In experiments on GeO2 (P42/mnm), the band gap is 4.68 eV (rutile).
Task: estimate the hybrid DFT (HSE06) result for rutile germanium oxide [#136].
Answer: theoretical minimum vertical band gap 3.692 eV

Q: What does hybrid DFT (HSE06) give for Cs2PbTe4Zn2 [#12]?
A: The theoretical minimum vertical band gap is 1.774 eV.

Task: estimate the HSE06+D3(BJ) result for NbTe2Br2 [P-1] (+1.5% biaxial strain in the (001) plane).
Answer: theoretical minimum vertical band gap 1.183 eV

Q: What does hybrid DFT (HSE06) give for CdClO2Sb [#11]?
A: The theoretical minimum vertical band gap is 3.594 eV.

Q: What does DSH+SOC give for YWN3 [R3c]?
A: The theoretical minimum vertical band gap is 2.405 eV.

Q: What does DFT-PBEsol give for F3KLi2 [#71]?
A: The theoretical minimum vertical band gap is 7.171 eV.

Q: What does hybrid DFT (HSE06) give for Li2CdI4 [P-42m]?
A: The theoretical minimum vertical band gap is 3.638 eV.

Task: estimate the hybrid DFT (HSE06) result for Cs5F2H3 [#12].
Answer: theoretical minimum vertical band gap 3.902 eV

Q: What does SOGGA11-X give for Al2InP2Sb [#8] (uniaxially strained by +2.4% along [100], zero transverse strain)?
A: The theoretical minimum vertical band gap is 3.388 eV.

In experiments on unstrained V2O5 (Pmmn), the smallest direct gap is 2.3 eV (powder, diffuse reflectance).
Q: What does DFT-PBEsol give for alpha-vanadia [#59] ([010]–[100] shear strain: +0.75%)?
A: The theoretical minimum vertical band gap is 2.083 eV.

Q: What does GAM give for GaKSi [#187]?
A: The theoretical minimum vertical band gap is 0.813 eV.

Task: estimate the r2SCAN0 result for scandium orthotantalate [#141].
Answer: theoretical minimum vertical band gap 6.741 eV

Task: estimate the hybrid DFT (HSE06) result for ordered Ga0.5Al0.5As0.75Sb0.25 [#35] (+1% uniaxial strain parallel to [010]).
Answer: theoretical minimum vertical band gap 1.096 eV, strain energy 0.811 meV/atom and uniaxial stress (tension positive) 1.058 GPa

Task: estimate the hybrid DFT (HSE06) result for LaO6Ra2Sb [#148] (-1.5% uniaxial strain parallel to [11-20]).
Answer: theoretical minimum vertical band gap 5.629 eV

Task: estimate the hybrid DFT (HSE06) result for Cd3Cs2S8Zr2 [#2].
Answer: theoretical minimum vertical band gap 3.561 eV

Q: What does DFT-PBEsol give for Rb2AuCuSe2 [C2/m] (+1% uniaxial strain along [100])?
A: The theoretical minimum vertical band gap is 1.350 eV.